PBEsol+SOC gives neutral lead on the tellurium site (Pb(Te)) in CdPb3Se3Te in #160 (32-atom cell) a total magnetization of the cell of 0.034 Bohr magnetons and a highest spin moment of any atom of 0.000 Bohr magnetons.
DFT (PBEsol) gives the AgCoLa2 (010) surface in #11 (4.5 Å film) a surface energy per unit area of 0.85 J/m2.
HISS gives SrHOCl in #186 a calculated minimum direct band gap of 7.318 eV.
r²SCAN+D3(BJ)-ATM predicts that GaS in R-3m has a calculated widest band gap in the vicinity of the Fermi level of 2.028 eV and a calculated energy gap between occupied and unoccupied states of 2.028 eV. In the lab, GaS (3-layer polytype, R-3m) shows a band gap of 2.55 eV (film, room-temperature photoluminescence).
r²SCAN+SOC predicts that Hf2ScN3 in #164 (remark: doubtful: it includes the strain energy of another functional's geometry) has a heat of formation of -2.04 eV atom⁻¹.
DFT-LDA gives the nickel (111) surface (10.0 Å film) a DOS within ~0.2 eV of EF of 1.797 states/eV per atom, a spin polarisation near the Fermi level of -80.25 % and a highest spin moment of any atom of 0.670 Bohr magnetons.
r2SCAN meta-GGA predicts that the MoZrSi (010) surface in #62 (5.2 Å film) has a DOS within ~0.2 eV of EF of 0.890 states/eV per atom.
DFT (PBEsol) gives the (100) surface of SnHg3Se4 in I-42m (15.7 Å film) a valence band maximum below the vacuum level of 4.63 eV.
r2SCAN meta-GGA predicts that the In2ScYN4 (010) surface in #11 (5.0 Å film) has a valence band maximum below the vacuum level of 3.97 eV.
r2SCAN meta-GGA gives an indium atom occupying a gallium lattice site (In(Ga)) in AlGaCuHf in #47 (1 in 8) a ΔE_sub of 0.78 eV.
DFT (PBEsol) gives a neutral missing gallium atom (v(Ga)) in Al4Ga3P7 in #146 (28-atom cell) (remark: doubtful: the moment doesn't fit the electron count, so bands are partly filled on this k-mesh) a total magnetization of the cell of 1.222 Bohr magnetons and a highest spin moment of any atom of 0.259 Bohr magnetons.
DFT (PBEsol) predicts that Se substituting for P in La2Pd5P2 in P4/mmm (1 in 8) has a ΔE_sub of 0.66 eV.
r2SCAN meta-GGA predicts that a phosphorus atom occupying a tellurium lattice site (P(Te)) in Sc7Te in #63 (1 in 4) has a DOS within ~0.4 eV of EF of 1.221 states/eV per atom.
HSE06 hybrid DFT gives the (100) surface of Sc6Zr2O in C2/m (5.8 Å film) a work function of 3.32 eV.
PET-OMat-S (machine-learned potential) gives the Al2Zn3Cu4 (10-10) surface in #164 (10.8 Å film) a surface energy per unit area of 1.08 J/m2.
r2SCAN meta-GGA predicts that the (100) surface of Mn5ZnGa2 in I4/mmm (5.6 Å film) has a magnetic moment of 2.38 μB/atom.